Calculated properties

Rb₂PuO₂Cl₄ (space group C2/m), under biaxial strain of +1.6% in the (001) plane | DFT (r2SCAN) | magnetization M 0.22 Bohr magnetons per atom
Pb₂FeBiO₆ (space group Fm3̄m) | optB88-vdW+SOC | magnetization M 0.43 Bohr magnetons per atom
CoCuAuNi₂ (space group P4mm), under biaxial strain of -0.8% in the (001) plane | DFT (PBEsol) | magnetization M 0.50 Bohr magnetons per atom
manganese(II) oxide (MnO) (space group Cm), at 2 GPa | BLYP | magnetization M 0.00 Bohr magnetons per atom
Zr₂FeGaC (space group P4/mmm) | DFT (PBEsol) (remark: not the ground state) | magnetization M 0.33 Bohr magnetons per atom
TiV3Te8 (space group R-3m), spins up-up-down | rVV10 | magnetization M 0.13 Bohr magnetons per atom
Pu₂Au₂In (space group P4/mbm) | PBEsol+D3(BJ) (remark: not the ground state) | magnetization M 2.20 Bohr magnetons per atom
UPSe (space group P4/nmm) | WC | magnetization M 0.68 Bohr magnetons per atom [expt.: UPSe (I4/mmm): saturation moment per atom = 0.3433 μB (5 K, spontaneous moment from easy-axis magnetisation)]
Mg₂Al₂FeS₆ (space group C2/m) | PBEsol+SOC | magnetization M 0.36 Bohr magnetons per atom
ScIrCoGe (space group F4̄3m) | DFT (PBEsol) | magnetization M 0.25 Bohr magnetons per atom
In₂CoAu₃Sn₃ (space group P3m1), lattice fixed to that of In₂AgAu₃Sn₃ | hybrid DFT (HSE06) | magnetization M 0.26 Bohr magnetons per atom
CoAu₄Cu₅ (space group P3m1) | DFT (PBEsol) | magnetization M 0.18 Bohr magnetons per atom
MnNiV₂O₇ (space group C2), uniaxially strained by -4.5% along [001] | hybrid DFT (HSE06) (remark: not the ground state; doubtful: it relaxed to a cell whose proportions differ from the given one's by over 8%) | magnetization M 0.64 Bohr magnetons per atom
Ni3In (space group Pm-3m), +1.8% shear strain between [110] and [001] | rVV10 | magnetization M 0.18 Bohr magnetons per atom
MnCo₂Mg₃ (space group P4/mmm) | PBEsol+SOC | magnetization M 1.01 Bohr magnetons per atom
CaMgCo₂Si₂ (space group P3̄m1), at 3 GPa | DFT (PBEsol) | magnetization M 0.08 Bohr magnetons per atom